rock-salt KBr (Fm-3m) | r²SCAN | mean atomic volume 36 Å^3/atom; vs measured: volume = 35.69 Å³/atom (diffraction)
VHfO4 (P-4m2, No. 115) | PET-OMat-S (machine-learned potential) | mean atomic volume 10 Å^3/atom
Ga3Al3N4As2 (Pmm2), -1% uniaxial strain along [010] | PBEsol | mean atomic volume 14 Å^3/atom
AlGa2In2N5 (C2221, No. 20) | PBE | mean atomic volume 13 Å^3/atom
MgZnAl4S8 (F-43m) | PBE | mean atomic volume 19 Å^3/atom
NbBiSr2O6 (P4/mmm, No. 123), at 20 GPa | PET-OMAD-S (machine-learned potential) | mean atomic volume 13 Å^3/atom
Mo2TiHfSi8 (Pm, No. 6), +1.6% biaxial strain in the (100) plane | SevenNet-l3i5 (machine-learned potential) | mean atomic volume 15 Å^3/atom
Al2Ga4P3As3 (P3m1, No. 156) | PBEsol | mean atomic volume 21 Å^3/atom